Ca2CrTaO6 in C2/m, #12, Pb substituting for Cr, site fraction 1/4
functional: vdW-DF-C09
remark: not the ground state; doubtful: it includes the strain energy of another functional's geometry
substitution energy: 5.44 eV

Ag5BiTe6 in C2/m, #12, neutral Te on the Ag site (site 1 of 3), 36 atoms/cell
functional: HISS
density of states within about 0.4 eV of the Fermi level: 0.450 states/eV per atom

LaAl in Cmcm, Cd substituting for Al (10-fold site), 1 in 16
functional: DFT (PBEsol)
remark: doubtful
substitution energy: 0.36 eV

Mo8CP3 in P422, #89
functional: DFT (r2SCAN)
energy of formation: -0.15 eV/atom

Ta3WS6Se2 in Imm2, neutral Se vacancy, 24-atom cell
functional: r2SCAN+D3(BJ)
mean outward shift of the defect site's first shell of neighbours: 0.168 Å
largest shift of a host atom: 0.466 Å

Zr5O8 in R-3m, #166
functional: DFT (PBEsol)
density of states within about 0.4 eV of the Fermi level: 0.229 states/eV per atom

Nb6Mo5Rh in C2/m, #12, neutral vacant Nb site (next to 6 Mo and 2 Rh), 24 atoms per supercell, pure elements as reference
functional: DFT (r2SCAN)
defect formation energy: 4.33 eV

CdO in P63/mmc, (10-10) surface, 10.0 Å film
functional: hybrid DFT (HSE06)
calculated band gap: 1.46 eV
experimental value: bulk CdO (Fm-3m): band gap 0.84 eV (100 K, thermoreflectance)